DFT results

crystal  symmetry  system  theory  remark  result  measured
Li2SnWO6  R3  -  GGA-PBEsol  -  a 5.139 angstrom; lattice parameter c 13.70 angstrom  -
PtNiGe2  Pmn21  (100) surface plane, 7.2 Å thin film  GGA-PBEsol  -  ⟨dNN⟩ 2.383 angstrom; extent of the slab's atomic coordinates along the surface normal 5.609 angstrom; shortest interatomic distance 2.306 angstrom  -
LaScBr4Cl2  Pm  -  GGA-PBEsol  -  direction-averaged optical dielectric constant 4.251; static refractive index n(0) averaged over directions 2.062  -
Cu2CdSiSe4  I-4  neutral vacancy on the Cd sublattice (V_Cd), 32-site supercell  GGA-PBEsol  -  mean outward relaxation of the nearest neighbours around the defect -0.246 angstrom; greatest distance moved by any host atom 0.247 angstrom  -
SiAl7  P4/mmm  Cd substitutional on Si (Cd_Si), 1 out of 8  GGA-PBEsol  -  a 5.670 angstrom; lattice parameter c 3.985 angstrom; average nearest-neighbor distance at the 12-coordinate dopant site 2.880 angstrom; relative change in volume per atom 0.841 %  -
GeSSe  P3m1  As substituting for Se, 1 in 9  PBE+D3  -  computed E_gap (HOMO-LUMO) 0.000 eV  -
AgIn  P3m1  (11-20) surface plane, 4.7 Å thin film  PET-OMAD-S (machine-learned potential)  -  surface energy σ 0.68 J/m2  -
3R-WS2  -  freestanding sheet, 4-layer slab  SevenNet-0+D3(BJ) (machine-learned potential)  -  cleavage energy 0.53 J/m2  -
MgSnP2  I-42d  (110) surface, 6.3 Å film  GGA-PBEsol  -  valence band maximum below the vacuum level 5.19 eV  -
MoAl5  P6322  neutral vacancy on the Mo sublattice (V_Mo), 48-site supercell  WC  -  DOS near EF (about ±0.4 eV) 0.245 states/eV per atom  -
SnSi3  P2/m  (100) surface plane, H-capped slab of thickness 5.7 Å  HSE06@PBE  -  computed minimum direct band gap 2.021 eV  -
fergusonite LaNbO4  C2/c  Y substitutional on La (Y_La), 1 out of 4  r²SCAN  -  computed max. energy gap near EF 4.424 eV; computed E_gap (HOMO-LUMO) 4.424 eV  undoped LaNbO4 (monoclinic fergusonite, C2/c): band gap = 4.35 eV (powder, UV-vis diffuse reflectance)
Hf2CN  P4/mmm  neutral N-on-C antisite, 32-atom cell, from the pure elements  PET-OMAD-S (machine-learned potential)  -  defect formation energy -1.76 eV  -
antifluorite Li2O  -  (111) surface plane, 10.7 Å thin film  r²SCAN  -  computed band-gap energy 3.43 eV  bulk Li2O (Fm-3m): band gap = 8.0 eV
ZnNi3O4  R-3m  Li substitutional on Ni (Li_Ni), 1 out of 12  r²SCAN  doubtful: it includes the strain energy of another functional's geometry  ΔE_sub -1.26 eV  -
L12 MnNi3  -  (111) surface plane, 8.2 Å thin film  GGA-PBE  -  work function φ 4.77 eV  -
LiAlH4  Cmm2  neutral vacancy on the Al sublattice (V_Al), +0.75% biaxial strain in the (110) plane, 48-atom supercell  r²SCAN  -  total magnetization of the cell 3 μB; largest single-site spin moment (m_max) 0.255 μB  -
BeZnSTe  Cm  (010) surface, 3.9 Å film  GLLB-SC  -  computed band-gap energy 5.01 eV  -
Ru3Ga  I4/mmm  (100) surface, 7.4 Å film  r²SCAN  -  computed band-gap energy 0.00 eV  -
Ag  -  (001)-oriented slab, around 10 angstroms thick, outermost silver swapped out for indium  r²SCAN  -  work function φ 4.19 eV  -
HfVO4  P21  -  r²SCAN  -  a 4.915 angstrom; lattice constant b 5.012 angstrom; lattice parameter c 5.115 angstrom  -
InAlPAs  R3m  (11-20) surface, 8.2 Å film  LDA  -  computed band-gap energy 1.25 eV  -
Al3AsP2  P3m1  neutral antisite Al on the P sublattice (Al_P) (site 2 of 2), 24-atom cell, chemical potentials of the pure elements  LDA  doubtful: it includes the strain energy of another functional's geometry  defect formation energy 3.78 eV  -
Ta3W2Cr3N4  P4mm  C substitutional on N (C_N) (next to 5 Ta and 1 W), 25% C doping  r²SCAN  -  DOS near EF (about ±0.4 eV) 0.346 states/eV per atom  -